Simulation summary

formula & space group & case & theory & remark & result & experiment \\
\hline
InScYN3 & P3m1 & - & DFT-LDA & - & εs 44 & - \\
lautite (CuAsS) & Pnma & - & GGA-PBEsol & doubtful: it includes the strain energy of another functional's geometry & formation energy from the elements -0.2 eV atom⁻¹ & formation enthalpy = -64.3 kJ/mol (at 298 K, by electromotive force measurements) \\
CdZn5O6 & P3m1 & -1.5% biaxial strain in the (0001) plane & GGA-PBE & - & E(ε) − E(0) 3.511 meV/atom; direction-averaged in-plane stress σip (positive for tension) -2.844 GPa & - \\
Ga2O3 & R3m & in the unit cell of Al2O3 & r2SCAN meta-GGA & - & lowest Γ-point phonon frequency excluding acoustic modes (imaginary reported as negative) 144.7 cm⁻¹ & - \\
ordered Na0.5Li2.5P & P3m1 & - & GGA-PBEsol & without LO-TO splitting & highest Γ-point phonon frequency 454 cm⁻¹ & - \\
wurtzite ZnS & P63mc & - & GGA-PBEsol & - & theoretical direct band gap 2.152 eV & band gap = 3.91 eV (2H, 2 K, gap at Gamma) \\
Co3Ru & C2/m & in the unit cell of FeCo3 & GGA-PBE & - & magnetic moment per atom 0.8 μB per atom & - \\
TiZrSn2O6 & P4/mmm & - & RPBE & - & theoretical direct band gap 1.199 eV & - \\
ordered AlP0.2As0.8 & I-4m2 & - & GFN1-xTB (tight binding) & - & volume 22 Å³/atom & - \\
WC-type MoN & - & - & GGA-PBEsol & - & density 9.207 g cm⁻³; nearest-neighbor distance averaged over all atoms 2.167 Å; a-axis length 2.846 Å; c-axis lattice parameter 2.827 Å; average nearest-neighbor distance at the 6-coordinate Mo site 2.167 Å & a = 2.87, c = 2.81 Å (Bh); MoN (phase not stated): density = 9180 kg/m³ \\
Hf2CaBaO6 & Pm & - & DFT-LDA & - & volume 14 Å³/atom & - \\
GeSi2N4 & Pm & -1% biaxial strain in the (001) plane & vdW-DF-cx & doubtful & hole eff. mass (directional harmonic avg.) 1.186 m0 & - \\
FeLi2O3 & Cmc2_1 & +2% isotropic strain within the (100) plane & LDA+U & - & theoretical direct band gap 0.922 eV & - \\
TaBiO4 & Cmmm & - & mBJ & - & theoretical electronic band gap 2.8 eV & TaBiO4 (phase not stated): band gap = 2.6 eV \\
ordered WS1.25Te0.75 & Pm & at a pressure of 4 GPa & GW (G0W0 from PBE) & - & theoretical electronic band gap 0.7 eV & - \\
Co8Nb2TaTi & R3m & - & MACE-MPA-0 (machine-learned potential) & - & volume 13 Å³/atom & - \\
ordered WSe0.5Te1.5 & P3m1 & - & PBE+D3(BJ)-ATM & - & volume 23 Å³/atom & - \\
Nb2TaVN4 & P4/mmm & - & SevenNet-0 (machine-learned potential) & - & polycrystalline shear modulus in the Voigt-Reuss-Hill approximation 33.51 GPa; aggregate Young's modulus Y (VRH) 95.23 GPa; C11 430.6 GPa; C12 377.2 GPa; C13 224.1 GPa; C33 152.6 GPa & - \\
Ga2AlIn3P6 & P31m & +2% isotropic strain within the (0001) plane & r2SCAN+D3(BJ) & without LO-TO splitting & highest Γ-point phonon frequency 413 cm⁻¹ & - \\
TlAuO2 & R-3m & - & PW91 & - & volume 15 Å³/atom & - \\
LiH2N & I-4 & at a pressure of 2 GPa & r2SCAN meta-GGA & - & me* 0.57 m0 & - \\
SiO2 & P6222 & -2.4% biaxial strain in the (0001) plane & DFT-LDA & - & theoretical direct band gap 5.610 eV & unstrained SiO2 (P42/mnm): optical gap = 8.75 eV (single crystal, 290 K, optical absorption threshold) \\
AlBNP & P-6m2 & -4.5% uniaxial strain parallel to [11-20] & DFT-LDA & - & volume 14 Å³/atom & - \\
GaIn2ScO6 & P-6m2 & at a pressure of 4 GPa & DFT-LDA & - & theoretical electronic band gap 1.7 eV & - \\